[DFT (r2SCAN)] pyrochlore Ho2O7Ti2 (remark: 4f levels left out): pressure coefficient of the band gap dE_g/dP = 12.3 meV/GPa, computed derivative of the band gap with respect to ln V = -2.59 eV, computed hydrostatic deformation potential of the lowest direct gap (dE/d ln V) = -2.02 eV, bulk modulus (K) = 210 GPa [experiment: bulk modulus 213 GPa (high-pressure X-ray diffraction)]
[DFT (r2SCAN)] monoclinic BePZr2 (#11): average QTAIM atomic volume of Zr = 15.7 Å3, average QTAIM atomic volume of Be = 9.8 Å3, average QTAIM atomic volume of P = 23.0 Å3
[r2SCAN+rVV10] orthorhombic C3H12F3N (#62): average QTAIM atomic volume of C = 9.5 Å3, average QTAIM atomic volume of H = 4.8 Å3, average QTAIM atomic volume of N = 9.1 Å3, average QTAIM atomic volume of F = 17.8 Å3
[r2SCAN+U+rVV10] NaPbCrCl6 (P-31c): effective mass of electrons in the (001) plane = 6.9 m₀, electron effective mass along [001] = 3.9 m₀